Calculated properties

formula, symmetry, system, measured, functional, remark, highest zone-center phonon frequency [cm⁻¹]
SrHfO3, R-3, -, -, GGA-PBEsol, without LO-TO splitting, 654
silver aluminum sulfide, R-3m, -, -, r²SCAN, without LO-TO splitting, 464
Mg3Sc2O6, R3m, -, -, GGA-PBEsol, without LO-TO splitting, 683
gamma-TiAl, P4/mmm, -1% uniaxial strain along [001], -, DFT-LDA, without LO-TO splitting, 322
Ti3SSe5, P3m1, -, -, r2SCAN+D3(BJ), without LO-TO splitting, 357
CaNi2AgZn2, P-3m1, -, -, r²SCAN, without LO-TO splitting, 224
niobium, Fddd, at 6 GPa, -, GGA-PBEsol, without LO-TO splitting, 244
ZnCd4SSe4, Imm2, -, -, GGA-PBEsol, without LO-TO splitting, 267
K2LiTlI4, P2/m, -, -, GGA-PBEsol, without LO-TO splitting, 160
Pd3Si, Pm-3m, -, -, GGA-PBEsol, without LO-TO splitting, 248
SrYCuSe3, Cmcm, -, -, PET-MAD-S 1.6 (machine-learned potential), without LO-TO splitting, 214
SnZrCl6, R-3, "+1.6% uniaxial strain along [0001], other dimensions held", -, DFT-LDA, without LO-TO splitting, 329
W2Co3Cu, R-3m, on the lattice of Nb2Co3Cu, -, GGA-PBEsol, without LO-TO splitting, 391
Sr2Ag2MgO2Se2, I4/mmm, -, -, r²SCAN, without LO-TO splitting, 502
indium oxide, C2/m, -, "In2O3 (cubic bixbyite, Ia-3): highest zone-centre phonon 628 cm⁻¹ (powder, 300 K, Raman scattering)", HSE, without LO-TO splitting, 648
TiTaWMo, Pm, -, -, EAM (force field), without LO-TO splitting, 274
Sc2NbB6, P6/mmm, -, -, PET-OMAD-S (machine-learned potential), without LO-TO splitting, 797
yttrium indium oxide, Pnma, -1.6% biaxial strain in the (010) plane, "unstrained YInO3 (P63cm): highest zone-centre phonon 611 cm⁻¹ (powder, 295 K, Raman)", r²SCAN, without LO-TO splitting, 659
ordered MoS0.25Te1.75, P3m1, -, -, rVV10, without LO-TO splitting, 346
CrAu3, Pm-3m, -, -, GGA-PBEsol, without LO-TO splitting, 185
BaLa2SnO6, R3, -, -, GGA-PBEsol, without LO-TO splitting, 555
BaSrCaTeO6, Cm, -, -, r²SCAN, without LO-TO splitting, 741
hexagonal-diamond germanium, P63/mmc, +2.4% biaxial strain in the (11-20) plane, "unstrained Ge (4-layer polytype, P63/mmc): highest zone-centre phonon 299 cm⁻¹ (powder, Raman)", vdW-DF3-opt2, without LO-TO splitting, 268
CsKAgSb, P21/m, -3.6% biaxial strain in the (001) plane, -, GGA-PBEsol, without LO-TO splitting, 200